Simulation summary

HSE06 hybrid DFT gives Co5GaB2 [Immm] (remark: doubtful: it relaxed to a cell whose proportions differ from the given one's by over 8%) an E_f of -0.2 eV atom⁻¹.
MACE-MPA-0 (machine-learned potential) predicts that Ti4MoC4 [I4/m] has an E_f of -0.8 eV atom⁻¹.
PET-OMAD-S (machine-learned potential) predicts that ordered Sc2Ga0.5Al0.5N [P-6m2] has an E_f of -1.3 eV atom⁻¹.
r2SCAN meta-GGA gives ordered InAs0.8Sb0.2 [I-4] an E_f of -0.4 eV atom⁻¹.
DFT-LDA predicts that SrAg2Al2 [I4/mmm] (remark: doubtful: it includes the strain energy of another functional's geometry) has an E_f of -0.3 eV atom⁻¹.
PET-OMAD-S (machine-learned potential) predicts that ordered LaAl0.25Ga0.75 [C2/m] has an E_f of -0.6 eV atom⁻¹.
GAM predicts that Na4MoN2SO [P1] (remark: doubtful: it includes the strain energy of another functional's geometry) has an E_f of -0.7 eV atom⁻¹.
r2SCAN meta-GGA gives Zn12Si5GeO24 [P1] an E_f of -2.2 eV atom⁻¹.
optPBE-vdW predicts that Hf12TeS3 [P1] has an E_f of -0.6 eV atom⁻¹.
HSE06 hybrid DFT gives BaPdInSn2 [I4mm] (remark: doubtful: it includes the strain energy of another functional's geometry) an E_f of -0.7 eV atom⁻¹.
r²SCAN+SOC gives α-Zn3P2 [P4_2/nmc] an E_f of -0.3 eV atom⁻¹. In experiments on it, the formation enthalpy is -38 kcal/mol (298 K).
HSE06 hybrid DFT gives Hf4Bi5Sb3 [Fmm2] an E_f of -0.2 eV atom⁻¹.
BEEF-vdW predicts that Ti3MoCo2Ge3 [Amm2] has an E_f of -0.5 eV atom⁻¹.
DFT (PBEsol) predicts that ordered FeGe4As1.5P2.5 [P1] has an E_f of -0.2 eV atom⁻¹.
DFT (PBEsol) gives WCoGe2Si2 [P4/mmm] an E_f of -0.1 eV atom⁻¹.
PET-OMat-S (machine-learned potential) predicts that Co2Pt5Ni3 [C2/m] has an E_f of -0.1 eV atom⁻¹.
vdW-DF2 predicts that MgY2CoO6 [R-3] (remark: doubtful: it includes the strain energy of another functional's geometry) has an E_f of -2.9 eV atom⁻¹.
OFR2 gives Au2CuZn4 [R-3m] (remark: doubtful: it includes the strain energy of another functional's geometry) an E_f of -0.2 eV atom⁻¹.
SevenNet-l3i5 (machine-learned potential) predicts that Ba2Ti13O22 [Cmce] has an E_f of -3.0 eV atom⁻¹.
MACE-MPA-0 (machine-learned potential) predicts that Ga5Al7 [C2/m] has an E_f of 0.0 eV atom⁻¹.
DFT (PBEsol) gives triclinic CaSi2O5 an E_f of -3.0 eV atom⁻¹. In the lab, it shows a formation enthalpy of -2483 kJ/mol, or -3.217 eV per atom (by high-temperature oxide melt calorimetry).
DFT (PBEsol) predicts that TaCo2Ni [R-3m] has an E_f of -0.3 eV atom⁻¹.
r²SCAN+D3(BJ) gives ordered Cs0.5Rb0.5Na2As0.25P0.75 [Fmm2] (remark: doubtful: it includes the strain energy of another functional's geometry) an E_f of -0.4 eV atom⁻¹.
r²SCAN+rVV10 gives Sc8C4N [R-3m] an E_f of -0.9 eV atom⁻¹.